Computed values

WVN2Se2 (No. 123) (under biaxial strain of -3% in the (001) plane) was studied in DFT-PBE, where its magnetic moment equals 0.1 μB/atom. NaLiMg2F6 (Amm2) (at 2.5 GPa) was studied in MS2, where its electron effective mass equals 0.57 m_e. PSbO4 (No. 65) was studied in DFT-PBEsol, where its density of states within about 0.2 eV of the Fermi level equals 0.068 states/eV per atom, its shear modulus (Hill average) equals 71.19 GPa and its Young's modulus (Hill average) equals 189.1 GPa. Within rVV10, Ge2SbAlTe5 (No. 156) is found to have a formation energy of -0.2 eV/atom. Within DFT-PBE, ordered PbZr0.5Hf0.5O3 (No. 123) (at p = 9 GPa) is found to have a lattice constant a of 5.800 Å, a lattice constant c of 4.100 Å, a density of 9.392 g/cm³, a mean distance to the nearest neighbour of 2.216 Å, a shortest distance from Hf to its first shell of neighbours of 2.043 Å and a longest distance from Hf to its first shell of neighbours of 2.050 Å. westerveldite (FeAs) (under biaxial strain of +1.5% in the (100) plane) was studied in DFT-PBEsol (remark: doubtful), where its density of states within about 0.2 eV of the Fermi level equals 0.406 states/eV per atom and its energy relative to the unstrained cell equals 4.876 meV/atom. Within DFT-PBE, ordered Sn0.5Ge0.5S (No. 26) (remark: doubtful: it includes the strain energy of another functional's geometry) is found to have a formation energy of -0.4 eV/atom. In the lab, CsPbBr3 (Pm-3m) shows a volume of 40.45 Å³/atom (diffraction). cubic CsPbBr3 (Pm-3m) was studied in SevenNet-0 (machine-learned potential), where its volume equals 43 Å³/atom. Within DFT (LDA), MgGeN2 (No. 156) is found to have an electron effective mass of 0.15 m_e. W2VSi6 (No. 12) was studied in PET-OMat-S (machine-learned potential), where its bulk modulus equals 198 GPa. Within DFT-PBEsol, Cd3SeTe2 (No. 139) is found to have a formation energy of -0.3 eV/atom. ZnMnO2 (No. 156) (under biaxial strain of +3% in the (0001) plane) was studied in DFT-PBEsol, where its lattice constant a equals 3.388 Å, its lattice constant c equals 5.127 Å, its density equals 4.962 g/cm³, its mean distance to the nearest neighbour equals 2.014 Å, its shortest distance from Mn to its first shell of neighbours equals 2.037 Å and its longest distance from Mn to its first shell of neighbours equals 2.046 Å. TlCsCl3 (No. 225) was studied in DFT (LDA), where its volume equals 32 Å³/atom. Within PBEsol+U, TiNi4GeO8 (No. 216) (remark: not the ground state) is found to have a largest spin moment on one atom of 1.668 μB. GaB2N2P (P3m1) (at 5 GPa) was studied in DFT (LDA), where its calculated band gap equals 0.5 eV. NiNbSi4 (No. 22) (at p = 4 GPa) was studied in optB88-vdW, where its volume equals 14 Å³/atom. Zr4Hf4C3N5 (No. 8) (shear strain of +1.8% between the [100] and [010] directions) was studied in DFT-PBEsol, where its mean distance to the nearest neighbour equals 2.255 Å, its shortest distance from C to its first shell of neighbours equals 2.246 Å and its longest distance from C to its first shell of neighbours equals 2.331 Å. ordered In0.5Al0.5P0.5As0.5 (No. 160) (under biaxial strain of +2% in the (0001) plane) was studied in DFT-PBEsol, where its energy relative to the unstrained cell equals 8.206 meV/atom and its mean in-plane stress, positive in tension equals 2.680 GPa. CrNbB7C (No. 6) was studied in DFT-PBE (remark: doubtful: it includes the strain energy of another functional's geometry), where its formation energy equals -0.1 eV/atom. When Ta2NiBa3O9 (P-3m1) is measured, the volume is 13.53 Å³/atom (diffraction). Ta2NiBa3O9 (No. 164) was studied in MACE-MPA-0 (machine-learned potential), where its volume equals 14 Å³/atom. Within DFT-PBEsol, AlZr2N3 (No. 12) (using the Zr2VN3 cell parameters) is found to have a mean distance to the nearest neighbour of 2.112 Å and a mean distance from the Al site to its 6 nearest neighbours of 2.154 Å. B3AlP2As2 (No. 8) was studied in vdW-DF-C09, where its formation energy equals -0.1 eV/atom. Within optB88-vdW, GaNaSeTe (No. 186) is found to have a calculated band gap of 0.0 eV. Zr2Ge2SO (P4mm) was studied in DFT-r2SCAN, where its formation energy equals -1.4 eV/atom. In the lab, In2CdTe4 (I-4) shows a volume of 34.10 Å³/atom (diffraction). Within PET-MAD-S 1.6 (machine-learned potential), In2CdTe4 (No. 40) is found to have a volume of 36 Å³/atom. Within TASK, ZrSn3Se8 (No. 164) is found to have a calculated smallest direct gap of 1.489 eV. Within SevenNet-0 (machine-learned potential), PtFe2CrTi4 (No. 160) is found to have a formation energy of -0.5 eV/atom. Within PBE+U, Ni3Gd2Ge5 (No. 72) is found to have a magnetic moment of 0.0 μB/atom. In experiments on PbS (Fm-3m), the smallest direct gap is 0.41 eV (rocksalt, 300 K). Within GW (G0W0@PBE), galena (PbS) (No. 225) is found to have a calculated smallest direct gap of 0.806 eV. Measurements on InCuO2 (R-3m) at ambient pressure find a volume of 13.60 Å³/atom (diffraction). Within SevenNet-l3i5 (machine-learned potential), InCuO2 (No. 99) (at p = 6 GPa) is found to have a volume of 12 Å³/atom. TiScLa2O6 (No. 123) (at p = 8 GPa) was studied in DFT-PBE (remark: doubtful), where its magnetic moment equals 0.0 μB/atom. stannite-type SnZnAg2S4 (under biaxial strain of +1.5% in the (110) plane) was studied in DFT-PBEsol (remark: doubtful: the gap is so narrow that the bands may be crossed or inverted), where its calculated band gap equals 0.1 eV.